SnSi3C4 (P-43m), -0.5% equibiaxial strain in (111) by DFT-PBEsol -> ε(0) 11.6
CuIn (P4/mmm) by DFT-PBE -> mean atomic volume 17.8 Å^3/atom
BaSrTi2O6 (Pm), +2.4% biaxial (100) strain at constant perpendicular cell length by DFT-PBEsol -> computed min. direct gap 2.428 eV; vs experimental value: BaSrTi2O6 (alloy, Pm-3m): smallest direct gap = 3.96 eV (film, optical transmittance)
Ag3Sn (P-6m2), pressurized to 5 GPa by PBE+D3 -> average DOS within approximately ±0.2 eV of the Fermi level 0.260 states/eV per atom, mean Fermi speed 12.81 10⁵ m/s
Hf2V2GeSi (P4mm) by DFT-PBEsol -> ΔHf -0.73 eV/atom
NbW2MoSe8 (P-6m2) by PBE+D3(BJ) -> a-axis lattice constant 3.314 angstrom, c 25.39 angstrom, calculated density 8.168 g cm⁻³, nearest-neighbor distance averaged over all atoms 2.548 angstrom
LuGa2AlO6 (R3) by MACE-MPA-0 (machine-learned potential) -> mean atomic volume 10.5 Å^3/atom
Sb4S3Se3 (P2/m) by PET-OMat-S (machine-learned potential) (remark: doubtful: it includes the strain energy of another functional's geometry) -> ΔHf -0.22 eV/atom
Hg3SSe2 (P-3m1) by DFT (LDA) -> computed energy band gap 0.00 eV
Hf3ZrO8 (P-42m), -2% uniaxial strain along [001] by DFT-PBEsol (remark: doubtful) -> reciprocal of the direction-averaged inverse hole effective mass 1.959 m0
Nb2CrN3 (P-6m2) by DFT-PBEsol -> average DOS within approximately ±0.4 eV of the Fermi level 0.445 states/eV per atom
Ge4Si (Imma), -3% biaxial strain in the (001) plane by DFT-PBE (remark: doubtful: the gap is so narrow that the bands may be crossed or inverted) -> computed min. direct gap 0.423 eV; vs experimental value: Si0.2Ge0.8 (hexagonal (lonsdaleite, 2H) random alloy, P63/mmc): band gap = 0.57 eV (nanostructure, 4 K, photoluminescence)
BaCdVO4 (I4mm) by LDA+U -> average DOS within approximately ±0.2 eV of the Fermi level 0.294 states/eV per atom, DOS spin polarization near EF 99.86 %, highest spin magnetic moment among all atomic sites 1.036 μB
gamma′-Cu3Al, -3% equibiaxial strain in (001) by PET-OMat-S (machine-learned potential) -> mean atomic volume 11.9 Å^3/atom
WHfS2Se2 (Pm) by r²SCAN+rVV10 -> average DOS within approximately ±0.4 eV of the Fermi level 0.467 states/eV per atom
Ni4GeSi3 (P21), -1.5% equibiaxial strain in (001) by GFN1-xTB (tight binding) (remark: doubtful: it relaxed to a cell whose proportions differ from the given one's by over 8%) -> mean atomic volume 13.7 Å^3/atom
Pd2CoNi (P3m1) by MACE-MPA-0 (machine-learned potential) -> mean atomic volume 13.4 Å^3/atom
trigonal Te (P3121) by r²SCAN+D4 -> computed energy band gap 0.38 eV; vs experimental value: band gap = 0.33 eV
Pb2FeTaO6 (P4/mmm) by DFT-PBE -> magnetic moment per atom 0.44 μB/atom
Sr2RuSnO6 (C2/m) by SevenNet-l3i5 (machine-learned potential) -> Voigt–Reuss–Hill shear modulus 47.41 GPa, Hill-averaged Young's modulus 129.2 GPa
wurtzite CdS (P63mc), +1% equibiaxial strain in (0001) by DFT-PBEsol -> mean atomic volume 25.1 Å^3/atom; vs experimental value: unstrained CdS (P63mc): volume = 25.12 Å³/atom (diffraction)
PbSnSTe (C2/m), +1% strain applied along the [010] axis by revTPSS (remark: doubtful: the gap is so narrow that the bands may be crossed or inverted) -> computed energy band gap 0.09 eV
Cu2GaBSe4 (I-4) by DFT-PBEsol -> mean atomic volume 18.9 Å^3/atom
Si3GeO8 (C2) by DFT-PBEsol -> ε(0) 4.4
magnetite (Fe3O4) (Fd-3m), -1% uniaxial strain along [001] by DFT-PBEsol -> magnetic moment per atom 0.57 μB/atom; vs experimental value: unstrained Fe3O4 (Fd-3m): saturation moment per atom = 0.586 μB (approximate)
In2GaAlS6 (P-6m2) by DFT (LDA) -> reciprocal of the direction-averaged inverse hole effective mass 0.776 m0
CoCl2, 2D form, uniaxial ε = -1.5% along the shortest lattice translation by PW91 -> highest spin magnetic moment among all atomic sites 2.510 μB, energy relative to the unstrained structure 0.789 meV per atom, σ2D (uniaxial, tensile positive) -0.467 N/m
fcc Cu by DFT-PBE -> average DOS within approximately ±0.2 eV of the Fermi level 0.300 states/eV per atom, mean Fermi speed 10.89 10⁵ m/s
AuInSe2 (P3m1) by DFT-PBEsol -> average DOS within approximately ±0.2 eV of the Fermi level 0.181 states/eV per atom
RbAgF3 (I4/mcm), with the lattice vectors of CsAgF3 by DFT-PBE -> average DOS within approximately ±0.2 eV of the Fermi level 0.227 states/eV per atom
Th2In (I4/mcm) by DFT-PBEsol (remark: without LO-TO splitting) -> maximum zone-center phonon frequency (no LO-TO splitting) 169 1/cm
Cs2AgBiF6 (Fm-3m) by SCAN -> electron band mass 0.76 m0